| compound | space group | system | functional | result | lab value |
|---|---|---|---|---|---|
| rubidium nickel indium antimonide RbNi6In3Sb2 | P-3m1 | - | GGA-PBEsol | incompressibility 40 GPa | - |
| La2GeS | R-3m | - | r2SCAN+rVV10 | magnetic moment 0.00 Bohr magnetons per atom | - |
| 3R-MoSe2 | R3m | - | r2SCAN+rVV10 | shallow-acceptor binding energy (hydrogenic effective-mass model) 82.9 meV; effective acceptor Bohr radius a_A 7.0 Å; hydrogenic donor binding energy 55.4 meV; donor Bohr radius 10.4 Å; static relative permittivity ε_r screening a point charge 12.5 | - |
| monazite-type YPO4 | - | oxygen-site nitrogen (NO) | the study of a defect (r2SCAN, against HSE06's band edges) | energy of formation of the defect with the Fermi energy at the gap centre, in the growth limit that favours it 1.10 eV | - |
| hafnium thallium telluride Hf5Tl2Te2 | I4/mmm | - | r2SCAN+rVV10 | mean atomic volume 24.6 A^3/atom | - |
| hafnium zirconium germanide HfZr4Ge3 | I4/mcm | - | r²SCAN | mean atomic volume 19.5 A^3/atom | - |
| Zr3SiO8 | I-42m | - | r²SCAN | ΔE_f -3.54 eV/atom | - |
| strontium cerium oxide Sr2Ce2O5 | Pbam | - | HSE | calculated minimum direct band gap 2.19 eV | - |
| palladium platinum tin sulfide PdPt3Sn4S4 | P-1 | - | r2SCAN+rVV10 | incompressibility 125 GPa | - |
| K2AsP2 | Fmmm | - | r2SCAN+rVV10 | ρ_calc 2.47 g/cm3; energy above the convex hull of competing phases 15 meV atom⁻¹; E_coh per atom 2.94 eV/atom | - |
| Ba4Ni4CrO3(PO4)(P2O7)3 | P1 | - | r2SCAN+U | mean atomic volume 13.1 A^3/atom | - |
| Mg5Tl2In12Si5As4P20 | I-42m | - | r²SCAN | ΔE_f -0.39 eV/atom | - |
| rubidium platinum antimonide RbPtSb | P213 | - | r²SCAN | ΔE_f -0.58 eV/atom | - |
| ilmenite-type MnSnO3 | R-3 | - | r2SCAN+U | G-modulus 57 GPa; E-modulus 152 GPa | - |
| Zn4PS2Br | I-42m | - | the study of doping limits (r2SCAN, against HSE06's band edges) | p-type pinning level E_pin − E_VBM 1.10 eV; n-type Fermi-level pinning position below the conduction band edge 1.08 eV; lower of the n-type and p-type doping limits 1.08 eV | - |
| Cs4RbBiNbO3 | Pnnm | - | r2SCAN+rVV10 | ΔE_f -1.57 eV/atom | - |
| lead oxide PbO | Ibam | - | HSE | calculated minimum direct band gap 3.15 eV | PbO (P4/nmm): smallest direct gap = 2.84 eV (300 K, optical absorption) |
| LiMg2Cu3 | P63/mmc | - | r²SCAN | G-modulus 40 GPa; E-modulus 102 GPa | - |
| CuTcO4 | Cmcm | - | HSE | calculated minimum direct band gap 1.12 eV | - |
| PbP2N4 | Pna21 | Si on P's site | r2SCAN+rVV10, against HSE06's band edges | dopant acceptor level above the VBM 0.74 eV; depth of the defect's deepest level from the nearer band edge 0.74 eV | - |
| nickel vanadium sulfide NiV4S8 | C2/m | neutral vanadium vacancy (Vac(V)) | r²SCAN | change in net spin moment caused by a single vacancy 4.95 Bohr magnetons | - |
| Cs-Pt-In compound Cs2Pt2In | Ibam | - | r2SCAN+rVV10 | calculated energy band gap 0.00 eV | - |
| W2GaGeSi2(010) slab | Aem2 | - | r²SCAN | surface energy γ 2.13 J/m² | - |
| MgBe2Te2Se | P3m1 | - | r2SCAN+rVV10 | mean atomic volume 23.7 A^3/atom | - |
| SD-Li2PO2N | - | - | HSE | calculated minimum direct band gap 7.61 eV | - |
| Hf6PtC4Cl3(001) slab | C2/m | - | the study of adsorption in HSE06+D4 (starting from r2SCAN's structures) | H adsorption energy (HSE06+D4) 0.55 eV | - |
| Ba6Mo5AsO24 | P-1 | - | r²SCAN | incompressibility 60 GPa | - |
| Li4Mg2HfZr3N8 | R-3m | - | r²SCAN | mean atomic volume 10.7 A^3/atom | - |
| LaCuSe2 | P21/c | - | HSE | calculated energy band gap 1.72 eV | - |
| AgMg26Se26I | F-43m | - | HSEsol | ΔE_f -1.35 eV/atom | - |
| hafnium selenide Hf2Se | P63/mmc | - | r²SCAN | elongation ratio of the Wulff shape 1; degree of flatness of the equilibrium particle shape 1.17; fraction of the Wulff shape covered by the predominant {hkl} family 30 %; average surface energy of the equilibrium crystal shape 1.55 J/m²; formation energy ΔE_f for a 5 nm crystallite -0.675 eV/atom; sphericity of the Wulff shape 0.94 | - |
| lithium tungsten oxide Li2W2O7 | P-1 | - | r²SCAN | mean atomic volume 12.4 A^3/atom | volume = 12.26 Å³/atom (diffraction) |